LiO (P-6m2), at 8 GPa by r2SCAN => atomic volume 7.5 A^3/atom [experiment: LiO (P63/mmc) at ambient pressure: volume 8.37 Å³/atom (diffraction)]
Rb2VI3F (Immm), same cell size and shape as K2VI3F by PBEsol (remark: without LO-TO splitting) => highest phonon wavenumber at q = 0 (without LO–TO splitting) 341 cm^-1
In3GaAs4 (R3m), same cell size and shape as In3GaP4 by HSE06 => calculated E_g^dir 0.809 eV [experiment: unstrained In0.75Ga0.25As (alloy, F-43m): band gap 0.57 eV (12 K, band-to-band photoluminescence peak)]
MgZn3STe3 (Pmm2) by PET-OMAD-S (machine-learned potential) => bulk modulus B_0 48 GPa
Ti3Te5Se (R3) by vdW-DF-cx => formation enthalpy -0.80 eV per atom
ScAlN2 (P-4m2), +2% biaxial strain in the (001) plane by PBEsol => calculated E_g^dir 2.773 eV
SrMgAg2In2 (P-3m1), +1.5% shear strain between [1-100] and [0001] by LDA (VWN) => mean density of states in a window of roughly ±0.2 eV centred on E_F 0.429 states/eV per atom
SrCa2As2 (P-3m1) by optB88-vdW (remark: without LO-TO splitting) => highest phonon wavenumber at q = 0 (without LO–TO splitting) 214 cm^-1
CaF2-type CoSi2, (001) biaxial strain, ε = -1% by PBEsol => ρλ figure of merit for basal-plane transport 9.312 10⁻¹⁶ Ω m², c-axis resistivity scaling figure of merit (ρ_0λ) 8.905 10⁻¹⁶ Ω m², E_strain 1.756 meV per atom, half-trace of the in-plane stress tensor (compression negative) -2.291 GPa
Pb3SnSSe3 (Cm) by RS-DDH+SOC => calculated E_g^dir 0.401 eV
TiPTe (Immm) by r²SCAN+rVV10 => atomic volume 18.7 A^3/atom
SiGe7 (P-4m2), at 2 GPa by PBEsol => atomic volume 22.0 A^3/atom
In3AlSb2As2 (R3m) by BEEF-vdW => mean density of states in a window of roughly ±0.2 eV centred on E_F 0.046 states/eV per atom
Sn2Si3C3 (Pm), (100) biaxial strain, ε = -0.5% by HSE06 => atomic volume 14.9 A^3/atom
Zr2Fe2Al (Immm), -1.5% uniaxial strain along [100] by HSE12 => atomic volume 15.8 A^3/atom
delafossite PdCoO2, [1-100] axis strained uniaxially by -0.75% by PBEsol+DMFT => highest long-lived on-site d-electron moment in the paramagnetic (PM) phase 0.095 μB, instantaneous d-shell moment (maximum over sites) 1.032 μB, mass enhancement m*/m 1.244